Computed values

When Pd3Cu5 (Cmmm) (+0.8% uniaxial strain along [001]) is calculated with SevenNet-0 (machine-learned potential) (remark: without LO-TO splitting), the ω_max(Γ) is 218 cm-1.
We ran SevenNet-l3i5 (machine-learned potential) on NbMo5 (Cmmm) (remark: without LO-TO splitting) and found that its ω_max(Γ) is 211 cm-1.
When Ga3Al2BAs6 (P3m1) is calculated with LDA (remark: without LO-TO splitting), the ω_max(Γ) is 637 cm-1.
We ran PET-OMat-S (machine-learned potential) on Ba4SrTe5 (R-3m) (remark: without LO-TO splitting) and found that its ω_max(Γ) is 137 cm-1.
When ZnGeN2 (R-3m) is calculated with PET-OMat-S (machine-learned potential) (remark: without LO-TO splitting), the ω_max(Γ) is 594 cm-1. Measurements on ZnGeN2 (Pna21) find a highest zone-centre phonon of 785.9 cm⁻¹ (single crystal, polarized micro-Raman).
When BaCdSe2 (P63/mmc) is calculated with HSE06 (remark: without LO-TO splitting), the ω_max(Γ) is 181 cm-1.
When Sc4PSb3 (Cmmm) is calculated with PET-OMAD-S (machine-learned potential) (remark: without LO-TO splitting), the ω_max(Γ) is 270 cm-1.
When CaBeZn2S4 (P3m1) is calculated with r²SCAN (remark: without LO-TO splitting), the ω_max(Γ) is 594 cm-1.